With DFT (PBEsol), we obtain for ordered PbS0.5Se0.5 (P4/mmm, no. 123) a bulk elastic modulus of 57 GPa. With PET-OMat-S (machine-learned potential), we obtain for Ag5PdSn2 (Pm) a bulk elastic modulus of 81 GPa. With DFT-LDA, we obtain for Cu2O (Pn-3m) a bulk elastic modulus of 141 GPa. Experiment gives it a bulk modulus of 112 GPa (cuprite, simple cubic, quoted earlier experiment). With GFN1-xTB (tight binding), we obtain for Ge3C (P3m1, no. 156) a bulk elastic modulus of 95 GPa. Calculations on wurtzite MgS with DFT (PBE) yield a bulk elastic modulus of 56 GPa. Measurements on MgS (Fm-3m) find a bulk modulus of 78.9 GPa. With PET-OMat-S+D3(BJ) (machine-learned potential), we obtain for ordered In0.5Ga0.5As0.25P0.25Sb0.5 (Pm, no. 6) a bulk elastic modulus of 52 GPa. With DFT (PBEsol), we obtain for AgTl4 (Im-3m) (at 2 GPa) a bulk elastic modulus of 46 GPa. With SevenNet-l3i5 (machine-learned potential), we obtain for C15 Al2Ca (Fd-3m, no. 227) a bulk elastic modulus of 58 GPa. In the lab, it shows a bulk modulus of 47 GPa. Calculations on InSbPAs (Pmm2, no. 25) with PET-MAD-S 1.6 (machine-learned potential) yield a bulk elastic modulus of 35 GPa. With PET-OMAD-S+D3(BJ) (machine-learned potential), we obtain for ordered GaTe0.25Se0.25S0.5 (P3m1, no. 156) a bulk elastic modulus of 36 GPa. Calculations on brucite MgH2O2 with r2SCAN+rVV10 yield a bulk elastic modulus of 64 GPa. Experimentally, it has a bulk modulus of 42 GPa (brucite). Calculations on Co2NBr (P3m1, no. 156) with MACE-MPA-0 (machine-learned potential) yield a bulk elastic modulus of 57 GPa. With DFT (PBE), we obtain for Zn6SSe4Te (P3m1, no. 156) a bulk elastic modulus of 55 GPa. With PBE+D3(BJ), we obtain for InScGeS (P3m1, no. 156) a bulk elastic modulus of 52 GPa. With DFT (PBE), we obtain for cubic perovskite ZrPbO3 (relaxed from Pmmm) a bulk elastic modulus of 156 GPa. In the lab, ZrPbO3 (orthorhombic perovskite, Pbam) shows a bulk modulus of 154 GPa. With MACE-MPA-0 (machine-learned potential), we obtain for BiCsO2 (R-3m, no. 166) a bulk elastic modulus of 60 GPa. Calculations on GaAlP2 (P3m1) with DFT (PBE) yield a bulk elastic modulus of 80 GPa. With optB88-vdW, we obtain for NiCuV6 (Pm-3, no. 200) a bulk elastic modulus of 197 GPa. Calculations on TaScSiGe (Pmc21, no. 26) with SevenNet-l3i5 (machine-learned potential) yield a bulk elastic modulus of 149 GPa. Calculations on Pb2NBr (R-3m, no. 166) with PET-MAD-S 1.6 (machine-learned potential) yield a bulk elastic modulus of 56 GPa. With PET-MAD-S 1.6+D3(BJ) (machine-learned potential), we obtain for ordered InSe0.5S0.5 (P-6m2, no. 187) a bulk elastic modulus of 31 GPa. Calculations on Sn2InLiO6 (Pmm2, no. 25) with MACE-MPA-0+D3(BJ) (machine-learned potential) yield a bulk elastic modulus of 94 GPa. With PBE+D3(BJ), we obtain for GaCuCl4 (P2/m, no. 10) a bulk elastic modulus of 24 GPa. With GFN1-xTB (tight binding), we obtain for SiGe11 (P3m1) a bulk elastic modulus of 70 GPa.